compound, space group, experiment, theory, cell volume per atom [Å³/atom]
lammerite (Cu3(AsO4)2), P21/c, volume 11.85 Å³/atom (diffraction), r2SCAN+U, 11.4
La4Te3, "I-43d, #220", -, r2SCAN+rVV10, 31.5
Y4Rh2Ag, "R-3m, #166", -, r²SCAN, 23.5
B11 TiAg, P4/nmm, TiAg (P4/mmm): volume 17.17 Å³/atom (diffraction), r²SCAN, 17.1
La6NiAl2, "P-62m, #189", -, r²SCAN, 29.4
Ca3Ir4Al7, C2/m, -, r²SCAN, 18.2
Y2PdSi3, Fmmm, -, r²SCAN, 19.5
La2BiSb, "R-3m, #166", -, r2SCAN+rVV10, 35.6